First-principles data

monoclinic NaAg2GaF6 (No. 14)
functional: r2SCAN meta-GGA
remark: without LO-TO splitting
maximum zone-center phonon frequency (no LO-TO splitting): 534 cm^-1

Sm2Zr2O7 (Fd-3m)
functional: r2SCANh
remark: without LO-TO splitting
maximum zone-center phonon frequency (no LO-TO splitting): 774 cm^-1

hexagonal Ni2Mo3O8 (No. 186)
functional: r2SCAN+U
remark: without LO-TO splitting
maximum zone-center phonon frequency (no LO-TO splitting): 837 cm^-1

orthorhombic ZnGeN2
functional: r2SCAN meta-GGA
remark: without LO-TO splitting
maximum zone-center phonon frequency (no LO-TO splitting): 785 cm^-1
expt.: highest zone-centre phonon 785.9 cm⁻¹ (single crystal, polarized micro-Raman)